First-principles data

Ba3SiO (space group Imma, No. 74) by MACE-MPA-0+D3(BJ) (machine-learned potential) => volume 30.2 Å^3/atom
NbRuMo4 (space group P3m1, No. 156) by DFT (PBEsol) => volume 15.3 Å^3/atom
B2NP (space group P-4m2, No. 115), -3% equibiaxial strain in (110) by GFN1-xTB (tight binding) => volume 8.4 Å^3/atom
LaNi4Ge (space group Cmmm, No. 65) by hybrid DFT (HSE06) => volume 14.5 Å^3/atom
Pt (space group Fm-3m), +2.25% biaxial strain in the (111) plane by DFT (PBEsol) => volume 15.3 Å^3/atom; vs expt.: unstrained Pt (Fm-3m): volume 15.08 Å³/atom (diffraction)
Y2CuAg (space group Amm2) by DFT (PBEsol) => volume 22.3 Å^3/atom
LaLi5F8 (space group I-4m2, No. 119) by optB88-vdW => volume 11.3 Å^3/atom
PtCu2Al (space group P4/mmm, No. 123) by MACE-MPA-0 (machine-learned potential) => volume 13.3 Å^3/atom
AgCuZnSiSe4 (space group I-4, No. 82) by r2SCAN+D4 => volume 22.3 Å^3/atom
Mg2Ni3In (space group R-3m, No. 166) by r2SCAN+rVV10 => volume 14.9 Å^3/atom
Fe3PtCo2 (space group Cmmm, No. 65) by PET-OMat-S (machine-learned potential) => volume 12.2 Å^3/atom
CoIr7 (space group Fm-3m) by mBEEF => volume 13.4 Å^3/atom